Simulation summary

crystal & symmetry & system & theory & remark & result & expt. \\
\hline
Bi2TeSe2 & Pnma & - & HSE06, on the structure from r²SCAN+rVV10 & - & high-frequency dielectric constant (HSE06) 15.38 & - \\
Hf3ScZr2 & No. 189 & - & DFT-r2SCAN & - & total magnetic moment per atom 0.00 Bohr magnetons per atom & - \\
Cu3Mn4O12Sr & No. 204 & temperature: 300, mass of: Cu, mass: 300.0 & Boltzmann equation in r²SCAN+U+rVV10, with Cu's mass set to 300 & - & r2SCAN+U BTE mode-averaged phonon linewidth normalized by frequency at 300 K with mass substitution on one element 0.94 % & - \\
(20-1) NiO9S3 surface & No. 9 & - & r²SCAN+U & may be polar & surface formation energy 0.34 J/m^2 & - \\
YWB4 & Pbam & - & r²SCAN+rVV10 & - & B_0 232 GPa & - \\
CuFeNa2O4 & No. 10 & - & r²SCAN+U & - & calculated band gap 0.64 eV & - \\
As2Pa & No. 129 & - & r²SCAN+rVV10 & - & volume 21.6 Å³ per atom & volume 21.33 Å³/atom (diffraction) \\
Ba8Mn8O21 & No. 6 & gap: HSE06, wavelength: 589, thickness: 500 & r²SCAN+U with independent particles and HSE06's gap, where absorption reaches 1 per μm & - & photon energy at which the absorption coefficient reaches 1 μm⁻¹ 2.66 eV & - \\